First-principles data

[DFT (PBEsol)] Ti4NbC4 (C2/m): lowest principal resistivity ρ_min at 300 K (phonon scattering only) = 15.87 micro-ohm cm, ratio of the largest to the smallest principal resistivity = 1.66, phonon-limited electrical resistivity at 77 K from the Ziman formula = 0.95 micro-ohm cm, phonon-limited temperature coefficient of resistivity α (300 K) = 0.504 % per K, Drude transport lifetime τtr at T = 300 K = 25.0 fs, plasma frequency (PBEsol) = 3.23 eV
[DFT (r2SCAN)] La3HgO2 (Immm), (001) surface: surface energy σ = 0.8 J/m²
[DFT (r2SCAN)] Fe3Si (P4/mmm): shear modulus = 78 GPa, Young's modulus E = 202 GPa [experimental value: Fe3Si (Fm-3m): shear modulus 88 GPa (experimental value quoted from Rausch and Kayser), Young's modulus 200 GPa (polycrystal, 293 K, flexural resonance)]
[r2SCAN+rVV10, averaged at 300 K] zinc-blende BeSe (F-43m): ⟨mh*⟩ = 0.55 m_e
[r2SCAN+U] Li5Ni5Sn2O12 (C2): net spin moment = 0.0 Bohr magnetons per atom
[DFT (r2SCAN)] hexagonal Y2O2S (P-3m1): V/N = 16 Å^3/atom
[DFT (r2SCAN)] Cu8Ga (I4/mmm): E_form = 0.0 eV atom⁻¹
[DFT (r2SCAN)] La4HfN5 (C2/m): reflectivity difference ΔR between polarisations at λ = 633 nm = 3 points, average interband ε2 from 800 to 2500 nm = 0.96, ⟨σ_abs⟩/V over the 700–1350 nm band for a small sphere in H₂O = 16.4 μm² per μm³, ⟨σ_abs⟩/V over the 400–700 nm band for a small sphere in H₂O = 8.3 μm² per μm³
[DFT (r2SCAN)] Zn2HfO4(100) (P4122): ionisation energy = 6.2 eV
[DFT (r2SCAN)] Nd2Co2In (P4/mbm): shear modulus = 27 GPa, Young's modulus E = 71 GPa
[hybrid DFT (HSE06)] La2MnTiO6 (P21/c), temperature: 300 (remark: without scattering by spins): lattice thermal conductivity along the most conductive direction at 300 K from the Boltzmann transport equation with HSE06 = 3.73 W/m-K, mean lattice contribution to the thermal conductivity at 300 K with all elements monoisotopic (Boltzmann equation, HSE06) = 3.35 W/m-K, κ_lat (a axis, 300 K, HSE06 BTE) = 3.63 W/m-K, κ_lat along the b axis at 300 K from the phonon Boltzmann equation in HSE06 = 2.75 W/m-K, HSE06 lattice thermal conductivity κ_lat in the c direction at 300 K from the phonon Boltzmann equation = 3.73 W/m-K
[DFT (r2SCAN)] CoZnGa2 (P42/mnm): net spin moment = 0.0 Bohr magnetons per atom
[r2SCAN, from the Fermi surface] Hf2Te (C2/m): mean plasma energy ħω_p = 2.13 eV
[hybrid DFT (HSE06)] CaZn7O8 (P3m1) (remark: or more): smallest HSE06-calculated vertical energy difference between the electron band and the next band near the CB edge = 3 eV
[perturbation theory (r2SCAN)] Zn2Ge2SbAs3 (C2): ε_inf specified in the AMSET settings = 15.3
[r2SCAN+U+rVV10] CuMnCl3(0001) (R-3): surface energy σ = 0.1 J/m²
[optB86b-vdW] BaNiS2 (P4/nmm): computed Eg = 0.0 eV
[hybrid DFT (HSE06)] ZnSnAsP (I212121): computed min. direct gap = 1.20 eV
[hybrid DFT (HSE06)] SrCdBiH (P4/nmm): HSE06 maximum zone-center phonon frequency without the non-analytical term correction = 748 cm⁻¹, HSE06 Raman efficiency of the most intense line above 50 cm⁻¹ = 7354.9 10⁻⁹ per cm and steradian, HSE06 Raman efficiency summed over all non-longitudinal modes above 50 cm⁻¹ = 14562.7 10⁻⁹ per cm and steradian, strongest-peak-to-total Raman area ratio A_peak/A_total (HSE06) = 51 %
[DFT (r2SCAN)] Hf2GaC (P63/mmc): ρ(300 K) for 8 nm × 8 nm wire from r2SCAN = 24.9 micro-ohm cm
[DFT (r2SCAN)] Mg5CdO6 (P-3m1): volumetric mass density = 4.60 g/cm^3, E_compound − E_competing phases = 34 meV/atom, cohesive energy per atom = 4.88 eV atom⁻¹
[DFT (r2SCAN)] Mg2SCl2 (P-3m1): electronic contribution to the dielectric constant from r2SCAN = 3.27
[r2SCAN+D4] Sb4S3 (Pnma): volumetric mass density = 4.41 g/cm^3, E_compound − E_competing phases = 74 meV/atom
[hybrid DFT (HSE06)] Ca2V2O7 (P-1): computed Eg = 4.6 eV [experimental value: band gap 2.67 eV (powder, UV-visible absorption edge)]
[DFT (r2SCAN)] ZrNbSi(112) (Pnma): surface energy σ = 2.3 J/m²
[r2SCANh, of the electrons alone, at long wavelengths] Zn2SiO4 phase IV: double refraction = 0.025, RI = 1.752 [experimental value: Zn2SiO4 (R-3): refractive index 1.72; Zn2SiO4 (β): size of the birefringence 0.009 (at 589 nm)]
[r2SCAN+U] rock-salt CaO (Fm-3m): lattice thermal conductivity along the a axis at 300 K from the Boltzmann transport equation with r2SCAN+U = 28.22 W/m-K, lattice contribution to the thermal conductivity along b at 300 K (Peierls–Boltzmann equation, r2SCAN with a Hubbard U correction) = 28.22 W/m-K, lattice thermal conductivity along the c axis at 300 K (BTE, r2SCAN+U) = 28.22 W/m-K, largest eigenvalue of κ_lat (r2SCAN+U, phonon BTE, T = 300 K) = 28.22 W/m-K, phonon mean free path at 50% cumulative lattice thermal conductivity at 300 K (BTE, r2SCAN+U) = 33.4 nm, κl,avg (300 K, isotopically pure, BTE, r²SCAN+U) = 29.43 W/m-K [experimental value: thermal conductivity 30 W/(m K) (300 K), thermal conductivity 14 W/(m K) (ceramic, pore-free)]
[DFT (r2SCAN)] Y2GeO5 (C2/c): V/N = 14 Å^3/atom [experimental value: volume 14.09 Å³/atom (300 K, diffraction)]
[r2SCAN+rVV10] CdSn2As2 (I41/amd): E_form = -0.1 eV atom⁻¹
[r2SCAN, for the best-conducting or the mean polarisation] SrMgPd (Pnma): Epl of the lowest plasmon mode (best-conducting or average polarization) = 6.98 eV
[DFT (r2SCAN)] AgIn2AsS2 (I-4m2): V/N = 26 Å^3/atom
[hybrid DFT (HSE06)] Li4NH (I41/a), wavelength: 589: n(589 nm, HSE06) = 2.16, Δn at 589 nm (HSE06 bands) = 0.141